{"formula": "In₂GaP₃", "sg": "Imm2, No. 44", "case": "ε_[010] = +1.6%, uniaxial", "xc": "PBEsol+D3", "hole mass (harmonic mean over directions) [m_e]": 0.153, "energy relative to the unstrained cell [meV/atom]": 1.783, "uniaxial stress, positive in tension [GPa]": 1.559}
{"formula": "LuYSc₂O₆", "sg": "P4/mmm, No. 123", "xc": "DFT (PBEsol)", "hole mass (harmonic mean over directions) [m_e]": 0.633}
{"formula": "ZnSe", "case": "-0.5% biaxial strain parallel to (001)", "xc": "DFT (PBE)", "density [g/cm³]": 5.115, "mean distance to the nearest neighbour [Å]": 2.478, "shortest distance from Se to its first shell of neighbours [Å]": 2.478, "longest distance from Se to its first shell of neighbours [Å]": 2.478, "observed": "unstrained ZnSe (cubic, F-43m): density = 5.3 g/cm³"}
{"formula": "FeAlF₅", "sg": "Immm, No. 71", "case": "ε_[010] = +0.75%, uniaxial", "xc": "DFT (PBEsol)", "longest distance from Fe to its first shell of neighbours [Å]": 1.932, "mean transverse strain [%]": -0.106}
{"formula": "Ti3Sb", "sg": "Pm-3n", "case": "-1.6% uniaxial strain along [001]", "xc": "SevenNet-0 (machine-learned potential)", "volume [Å³ per atom]": 17.7, "observed": "unstrained Ti3Sb (Pm-3n): volume = 17.76 Å³/atom (diffraction)"}
{"formula": "SiO₂", "sg": "Fddd, No. 70", "xc": "DFT (PBEsol)", "calculated band gap [eV]": 5.60, "observed": "SiO2 (amorphous, fused silica): band gap = 9.0 eV (298 K)"}
{"formula": "BiScO₃", "sg": "R3m, No. 160", "xc": "MACE-MPA-0 (machine-learned potential)", "volume [Å³ per atom]": 15.3, "observed": "BiScO3 (C2): volume = 13.73 Å³/atom (diffraction)"}
{"formula": "InGaAl₂Sb₄", "sg": "P1, No. 1", "case": "Cm-ordered, unlike-pair fraction 54%", "xc": "DFT (PBEsol)", "lattice constant a [Å]": 4.410, "lattice constant b [Å]": 7.641, "lattice constant c [Å]": 7.647, "density [g/cm³]": 4.957, "mean distance to the nearest neighbour [Å]": 2.674}
{"formula": "AgIn5Te8", "sg": "C2", "case": "at 2 GPa", "xc": "DFT (PBEsol)", "longest distance from In to its first shell of neighbours [Å]": 2.847, "change in volume [%]": -5.997}
{"formula": "InCoO₃", "sg": "P6₃/mmc, No. 194", "xc": "MACE-MPA-0 (machine-learned potential)", "remark": "without LO-TO splitting", "highest zone-center phonon [cm⁻¹]": 482}
{"formula": "Fe", "sg": "I4/mmm, No. 139", "xc": "WC", "density of states within about 0.4 eV of the Fermi level [states/eV per atom]": 1.310, "largest spin moment on one atom [μB]": 1.265, "observed": "Fe (fcc, Fm-3m): ordered moment = 0.7 μB (for Fe, metastable fcc phase)"}
{"formula": "LiNbO3-type LiTaO₃", "case": "-2.4% biaxial strain parallel to (0001)", "xc": "DFT (PBE)", "hole mass (harmonic mean over directions) [m_e]": 1.579, "energy relative to the unstrained cell [meV/atom]": 9.964, "mean in-plane stress, positive in tension [GPa]": -5.971}